First-principles data

Calculations on Ga6InN8Y [#12] with r²SCAN yield an atomic volume of 10.7 Å^3/atom.

Experiment gives NaPb (I41/acd) a volume of 31.04 Å³/atom (diffraction). Calculations on NaPb [#123] with MACE-MPA-0 (machine-learned potential) yield an atomic volume of 29.2 Å^3/atom.

When unstrained Al2O3 (C2/m) is measured, the volume is 9.37 Å³/atom (diffraction). Calculations on theta-Al2O3 [#12] (uniaxial strain ∥ [001]: -2%) with GGA-PBE yield an atomic volume of 9.6 Å^3/atom.

With PBE+D3(BJ), we obtain for SnS2 [Fd-3m] an atomic volume of 23.0 Å^3/atom.

Calculations on ordered Ta0.8Nb0.2N [#38] ((001) in-plane biaxial strain of -2%) with GGA-PBE yield an atomic volume of 10.6 Å^3/atom.

Calculations on ordered Mg0.5Zn0.5O [#115] ((001) in-plane biaxial strain of -0.5%) with GGA-PBE yield an atomic volume of 12.2 Å^3/atom.

Calculations on zinc-blende Si0.5Ge0.5 with optB88-vdW yield an atomic volume of 21.9 Å^3/atom.

Calculations on Hf5SiN8 [I-4] with PET-OMat-S (machine-learned potential) yield an atomic volume of 13.2 Å^3/atom.